Computed values

1. orthorhombic FeBiCa2S5 [Pnma]: r2SCAN+rVV10 maximum local moment m_max 3.39 μ_B, magnetisation μ_0M 0.00 T, energy gain of the FM state over the most stable alternative spin configuration -34 meV per magnetic atom
2. tetragonal Ru3P2 [P-4m2]: r2SCAN (remark: the magnetic order is undecided) maximum local moment m_max 0.86 μ_B, magnetisation μ_0M 0.42 T, spin polarization ratio at the Fermi energy (absolute value) 37 %, energy gain of the FM state over the most stable alternative spin configuration 4 meV per magnetic atom
3. monoclinic RuGa35N36 [Cm]: r2SCAN (remark: the magnetic order is undecided) maximum local moment m_max 0.48 μ_B, magnetisation μ_0M 0.01 T, energy gain of the FM state over the most stable alternative spin configuration 0.0 meV per magnetic atom
4. tetragonal TiIn7As8S32 [I-4]: r2SCAN+rVV10 (remark: the magnetic order is undecided) maximum local moment m_max 0.56 μ_B, magnetisation μ_0M 0.01 T, energy gain of the FM state over the most stable alternative spin configuration 0.0 meV per magnetic atom
5. MgRuSn2 [Cmcm]: r2SCAN+rVV10 (remark: the magnetic order is undecided) maximum local moment m_max 0.23 μ_B, magnetisation μ_0M 0.03 T, spin polarization ratio at the Fermi energy (absolute value) 18 %, energy gain of the FM state over the most stable alternative spin configuration 0.0 meV per magnetic atom
6. tetragonal Ga5Ti2 [P4/mbm]: r2SCAN (remark: the magnetic order is undecided) maximum local moment m_max 0.44 μ_B, magnetisation μ_0M 0.00 T, spin polarization ratio at the Fermi energy (absolute value) 0.00 %, energy gain of the FM state over the most stable alternative spin configuration -2 meV per magnetic atom
7. MnW7Si16O48 [C2]: r2SCAN+U maximum local moment m_max 4.04 μ_B, magnetisation μ_0M 0.22 T, energy gain of the FM state over the most stable alternative spin configuration 1 meV per magnetic atom
8. hexagonal Ga3Hf5 [P6_3/mcm]: r2SCAN (remark: the magnetic order is undecided) maximum local moment m_max 0.15 μ_B, magnetisation μ_0M 0.06 T, spin polarization ratio at the Fermi energy (absolute value) 0.00 %, energy gain of the FM state over the most stable alternative spin configuration 1.1 meV per magnetic atom
9. triclinic RuSn3Ti16O40 [P1]: r2SCAN maximum local moment m_max 1.11 μ_B, magnetisation μ_0M 0.00 T, energy gain of the FM state over the most stable alternative spin configuration -6 meV per magnetic atom
10. rhombohedral Ti2MnMgO6 [R3]: r2SCAN maximum local moment m_max 4.05 μ_B, magnetisation μ_0M 0.00 T, energy gain of the FM state over the most stable alternative spin configuration -6 meV per magnetic atom
11. Y4PtS2 [R-3m]: r2SCAN+rVV10 (remark: the magnetic order is undecided) maximum local moment m_max 0.17 μ_B, magnetisation μ_0M 0.00 T, spin polarization ratio at the Fermi energy (absolute value) 0.00 %, energy gain of the FM state over the most stable alternative spin configuration -1 meV per magnetic atom
12. tetragonal AlFeSr2O6 [P4/mmm]: r2SCAN maximum local moment m_max 2.69 μ_B, magnetisation μ_0M 0.38 T, spin polarization ratio at the Fermi energy (absolute value) 40 %, energy gain of the FM state over the most stable alternative spin configuration 9 meV per magnetic atom
13. orthorhombic Co2Sc7Te2 [Imm2]: r2SCAN maximum local moment m_max 0.31 μ_B, magnetisation μ_0M 0.00 T, spin polarization ratio at the Fermi energy (absolute value) 0.00 %, energy gain of the FM state over the most stable alternative spin configuration -8 meV per magnetic atom
14. tetragonal Ba24Ge7TaO40 [I-4m2]: r2SCAN (remark: the magnetic order is undecided) maximum local moment m_max 0.09 μ_B, magnetisation μ_0M 0.01 T, spin polarization ratio at the Fermi energy (absolute value) 94 %
15. triclinic FeNa4O4 [P-1]: r2SCAN+rVV10 maximum local moment m_max 2.83 μ_B, magnetisation μ_0M 0.00 T, energy gain of the FM state over the most stable alternative spin configuration -8 meV per magnetic atom [experiment: ordered moment 3.36 μB (for Fe, give or take 0.12, at 2 K, by neutron diffraction, on a powder)]
16. triclinic Ga3MoN20O56 [P1]: r2SCAN+rVV10 (remark: the magnetic order is undecided) maximum local moment m_max 1.18 μ_B, magnetisation μ_0M 0.01 T, energy gain of the FM state over the most stable alternative spin configuration 0.0 meV per magnetic atom